Computed values

rhombohedral KPdF3 [#167] was studied in r2SCAN, where its volume equals 15.3 Å³/atom.
Within r2SCAN, face-centered cubic Pb is found to have a volume of 31.2 Å³/atom. Experimentally, Pb (Fm-3m) has a volume of 30.33 Å³/atom (diffraction).
hexagonal PbBi [#187] was studied in r2SCAN, where its volume equals 31.3 Å³/atom.
Within r2SCAN+rVV10, cubic RbNa2Bi [#225] is found to have a volume of 31.4 Å³/atom.
wurtzite ZnS [P63mc] was studied in r2SCAN, where its volume equals 19.6 Å³/atom. As measured, it has a volume of 19.81 Å³/atom (diffraction).
Within r2SCAN, zinc-blende AlN is found to have a volume of 10.4 Å³/atom. Measurements on AlN (P63mc) find a volume of 10.43 Å³/atom (diffraction).